| compound | space group | system | functional | computed band gap [eV] | measured |
|---|---|---|---|---|---|
| monoclinic nickel phosphorus trisulfide (NiPS₃) | C2/m | on the r2SCAN+rVV10 structure | G0W0 from r2SCAN+U with spin-orbit coupling | 3.4 | optical gap 1.8 eV (roughly, the onset of absorption above weak d–d peaks, between 10 and 400 K, by spectroscopic ellipsometry, on a single crystal) |